## MgAgCu2, (100) film, about 10 Å thick ({110} on the underlying tetragonal axes), with Pd for the outermost Ag
hybrid DFT (HSE06) results
remark: doubtful
work function Φ: 3.93 eV

## BaBe2N2 (I4/mcm), (101) surface, 9.3 Å film
hybrid DFT (HSE06) results
surface energy σ: 0.98 J/m^2

## Cs2Li3I5 (C2/m), (010) surface, 9.3 Å film
HSE03+SOC results
calculated minimum direct band gap: 4.324 eV

## (10-11)-oriented titanium aluminide surface (R-3m), 10.0 Å slab
DFT (LDA) results
work function Φ: 4.21 eV

## magnesium copper phosphide MgCuP (P4/nmm), (001) face, 18.3 Å slab
sX-LDA results
calculated energy gap: 0.36 eV

## (11-20)-oriented cadmium sulfide surface (R3m), 10.3 Å slab
DFT-PBEsol results
ionization potential (IP): 6.01 eV
measured: CdS (P63mc): ionisation energy = 7.21 eV

## Fe8Zn (I4/mmm)
DFT-PBEsol results
net spin moment: 1.92 μ_B/atom

## GeAs<sub>5</sub> (C2/m)
DFT (r2SCAN) results
mean atomic volume: 19.6 Å3/atom

## intermetallic MgZr<sub>3</sub>Ru<sub>2</sub> (P4/mmm)
PET-MAD-S 1.6 (machine-learned potential) results
mean atomic volume: 19.1 Å3/atom

## PbBi2Te2Se2 (P2/m)
rev-vdW-DF2 results
mean atomic volume: 32.0 Å3/atom

## ordered Cd<sub>0.5</sub>Zn<sub>0.5</sub>S (Pmm2), point defect As<sub>S</sub> (next to 4 Cd), site fraction 1/12
DFT-PBEsol results
energy of substitution: 2.30 eV

## Hf6CoGa2 (P-62m)
r2SCAN+SOC results
density of states N(E) averaged over approximately E<sub>F</sub> ± 0.4 eV: 0.923 states/eV per atom

## Hf2CrN3 (Immm)
HSE12s results
density of states N(E) averaged over approximately E<sub>F</sub> ± 0.2 eV: 0.198 states/eV per atom
spin polarization near the Fermi level: 6.02 %
maximum spin magnetic moment on a single atom: 3.119 μB

## intermetallic Fe<sub>5</sub>CoNi<sub>4</sub>, film, in (110) orientation,, thickness ≈ 8 Å, indexed as {310} in the underlying tetragonal cell
hybrid DFT (HSE06) results
remark: doubtful: the cells may be in different spin or electronic states, so their differences needn't come from the stated change
density of states N(E) averaged over approximately E<sub>F</sub> ± 0.2 eV: 0.284 states/eV per atom
spin polarization near the Fermi level: -32.18 %

## (100)-oriented Sc<sub>5</sub>PSe<sub>4</sub> surface (I4/m), 17.0 Å slab
DFT (LDA) results
work function Φ: 3.30 eV

## Sr3Pd7Si2 (C2/m), Bi substituting for Si, 1 in 6
hybrid DFT (HSE06) results
density of states N(E) averaged over approximately E<sub>F</sub> ± 0.4 eV: 0.301 states/eV per atom

## intermetallic ScNi<sub>4</sub>Cu (F-43m), neutral point defect v<sub>Ni</sub>, 24 atoms per supercell
DFT (r2SCAN) results
remark: doubtful: the cells may be in different spin or electronic states, so their differences needn't come from the stated change
density of states N(E) averaged over approximately E<sub>F</sub> ± 0.4 eV: 0.810 states/eV per atom

## (100)-oriented ordered Cd<sub>0.4</sub>Hg<sub>0.6</sub>Te surface (Imm2), 4.6 Å slab
hybrid DFT (HSE06) results
calculated energy gap: 2.23 eV

## Ti3Pt2Ga (P4/mmm), neutral Ga-on-Pt antisite, 24-atom cell
DFT-PBEsol results
density of states N(E) averaged over approximately E<sub>F</sub> ± 0.4 eV: 0.907 states/eV per atom

## zinc germanium nitride (R3m)
DFT (r2SCAN) results
mean atomic volume: 11.6 Å3/atom
measured: ZnGeN2 (Pna21): volume = 11.40 Å³/atom (diffraction)

## Sr3TaGa2O9 (P-3m1), Ge substituting for Ga, 1 in 4
DFT (r2SCAN) results
density of states N(E) averaged over approximately E<sub>F</sub> ± 0.4 eV: 0.329 states/eV per atom

## LiTlSe2 (I-42d), (110) surface, 8.4 Å film
vdW-DF3-opt1 results
remark: doubtful: it includes the strain energy of another functional's geometry
surface energy σ: 0.44 J/m^2

## SrCa2Te3 (Immm), (010) surface, 9.6 Å film
SCAN+rVV10 results
ionization potential (IP): 4.81 eV

## (110)-oriented intermetallic TiTa<sub>2</sub>Nb<sub>2</sub> surface (C2/m), 13.0 Å slab
r2SCAN+SOC results
density of states N(E) averaged over approximately E<sub>F</sub> ± 0.2 eV: 1.396 states/eV per atom